Within DFT-HSE06, MnFe2Si (Fm-3m) (+1.5% uniaxial strain along [001], other dimensions held) (remark: doubtful) is found to have a lowest ω_opt(Γ) (< 0 if imaginary) of -461.3 cm^-1.
Cs2I4Se (No. 139) (under biaxial strain of +1.2% in the (001) plane) was studied in r²SCAN+D3(BJ), where its volume equals 51 Å³ per atom.
Ti3TaSe6Te2 (P2/m) was studied in DFT-HSE06 (remark: doubtful: it includes the strain energy of another functional's geometry), where its heat of formation equals -1.1 eV per atom.
Within DFT-PBEsol, pyrite-type zinc dioxide (under biaxial strain of +1% in the (001) plane) is found to have a volume of 10 Å³ per atom.
C2HfTa (No. 59) was studied in DFT-r2SCAN, where its crystal density equals 13.57 g cm⁻³, its average nearest-neighbor distance equals 2.248 angstrom, its a-axis lattice constant equals 3.208 angstrom, its cell parameter along the b axis equals 4.550 angstrom, its c equals 6.429 angstrom and its average Ta-site bond length (6 nearest neighbors) equals 2.252 angstrom. As measured, Ta0.5Hf0.5C (alloy, rock salt, Fm-3m) has a density of 13.6 g/cm³ (X-ray diffraction).
Within r²SCAN+D3(BJ)-ATM, SrSbO2Cl (Cmcm) is found to have a static dielectric constant κ of 11.
Within PET-MAD-S 1.6 (machine-learned potential), AlIn3N4 (No. 215) (under biaxial strain of -1% in the (001) plane) is found to have a volume of 14 Å³ per atom.
Within DFT-PBEsol, In2N7Sc2Y3 (No. 139) (remark: without LO-TO splitting) is found to have a highest optical phonon frequency at Γ of 645 cm^-1.
Within DFT-r2SCAN, O6PbSSr (No. 149) is found to have a crystal density of 5.803 g cm⁻³, an average nearest-neighbor distance of 1.835 angstrom, an a-axis lattice constant of 5.180 angstrom, a c of 5.207 angstrom and an average S-site bond length (6 nearest neighbors) of 1.690 angstrom.
NbOClBr2 (C2) was studied in HSE06+D3(BJ), where its calculated band gap equals 3.2 eV.
C15 NbCr2 (Fd-3m) (-0.8% uniaxial strain along [001]) was studied in HISS+SOC, where its volume equals 13 Å³ per atom. Experiment gives unstrained NbCr2 (Fd-3m) a volume of 14.13 Å³/atom (diffraction).
Within vdW-DF2, Se6Sn2Zr (No. 12) (remark: without LO-TO splitting) is found to have a highest optical phonon frequency at Γ of 211 cm^-1.
Within DFT-HSE06, BiNbO6Sn2 (No. 146) is found to have a calculated lowest direct bandgap of 3.201 eV.
Within DFT-PBEsol, Rb2S2Te (No. 36) (+3% biaxial strain parallel to (001), zero out-of-plane strain) (remark: doubtful) is found to have an orientationally averaged electronic relative permittivity ε_r,∞ of 6.055 and a long-wavelength index of refraction (isotropic average) of 2.461.
CuNiZn2 (P4/mmm) was studied in DFT-PBEsol (remark: without LO-TO splitting), where its highest optical phonon frequency at Γ equals 248 cm^-1.
IrIn (Pm-3m) was studied in DFT-r2SCAN, where its a-axis lattice constant equals 3.225 angstrom, its crystal density equals 15.21 g cm⁻³, its average nearest-neighbor distance equals 2.793 angstrom and its mean Ir–neighbor distance (8 nearest neighbors) equals 2.793 angstrom.